Calculated properties

Compound & Space group & Case & Theory & Remark & Result & experiment \\
\hline
MgGaTlSe2Te2 & C2 & +1.5% shear strain between [001] and [010] & r²SCANh & - & computed smallest direct gap 1.360 eV & - \\
ordered BeCd0.5Zn0.5Te2 & No. 156 & - & SevenNet-0 (machine-learned potential) & - & incompressibility 45 GPa & - \\
CsInS2 & R-3m & - & PBEsol & - & second-order elastic constant C33 89.81 GPa; second-order elastic constant C44 22.89 GPa; Hill-averaged Poisson ratio 0.295; vL (polycrystal) 3.923 km/s; polycrystalline shear wave velocity 2.115 km/s; Debye temperature ΘD from the average sound velocity 236.5 K & - \\
ordered Sc0.25Al0.75N & No. 38 & ε = -2.4% along [010], all other strain components zero & SOGGA & - & strain energy per atom 6.990 meV/atom; uniaxial stress σ (positive in tension) -8.142 GPa & - \\
ordered MgSe0.5Te0.5 & No. 156 & - & PBE0+SOC & - & computed smallest direct gap 3.022 eV & - \\
CaMg2Sb2 & No. 164 & external pressure of 6 GPa & PET-OMAD-S (machine-learned potential) & - & mean atomic volume 24.6 Å^3/atom & CaMg2Sb2 (P-3m1) at ambient pressure: volume = 28.51 Å³/atom (diffraction) \\
AgPdP & No. 216 & - & vdW-DF-cx & - & formation energy per atom -0.01 eV atom⁻¹ & - \\
Hf2InN & No. 166 & - & rev-vdW-DF2 & - & mean atomic volume 16.7 Å^3/atom & - \\
In2Sb & P63/mmc & - & HSE06 & without LO-TO splitting & highest Γ-point phonon frequency 113 cm^-1 & - \\
NaFeO6Cl & No. 149 & - & AM05 & - & magnetic moment per atom 0.22 μB per atom & - \\
CaGe2Al2 & No. 129 & - & r²SCAN+SOC & - & mean atomic volume 21.0 Å^3/atom & CaGe2Al2 (P-3m1): volume = 21.68 Å³/atom (293 K, diffraction) \\
GeSi4C & Imm2 & on the lattice of SnSi4C & PBEsol & - & lowest optical-branch frequency at the BZ center (negative for an imaginary mode) 118.9 cm^-1 & - \\
ordered KInSi1.5Ge0.5O6 & No. 1 & - & r²SCAN+D3(BJ) & - & me* 0.42 mₑ & - \\
TiMo3S5Te3 & No. 156 & - & SCAN & doubtful: it includes the strain energy of another functional's geometry & formation energy per atom -0.75 eV atom⁻¹ & - \\
Sc4YN5 & No. 87 & - & r2SCAN & - & mean atomic volume 12.1 Å^3/atom & - \\
LaCo4Al & Cmmm & - & PBEsol+DMFT & - & max. long-lived d moment (PM state) 0.768 μB; maximum equal-time d-shell moment 1.590 μB; quasiparticle mass renormalization 2.363 & - \\